Simulation summary

We ran Stillinger-Weber (force field) on zincblende zinc(II) sulfide (F-43m, #216) and found that its longitudinal sound speed in the polycrystalline material is 5.135 km s⁻¹, its transverse sound velocity v_t of the polycrystalline aggregate is 2.308 km s⁻¹ and its Debye temperature from elastic constants is 286.8 K. Measurements on ZnS (F-43m) find a longitudinal speed of sound of 5.31 km/s (sphalerite, mean value for mineral), a transverse speed of sound of 2.78 km/s (from the shear modulus and density) and a Debye temperature of 315 K (zincblende).

We ran LDA on L21 MnNi2Ge and found that its mean density of states in a window of roughly ±0.2 eV centred on E_F is 0.642 states/eV per atom, its mean Fermi speed is 4.205 10⁵ m/s, its electron spin polarization in an energy window around E_F is -21.97 % and its largest atomic spin magnetic moment is 3.681 μB.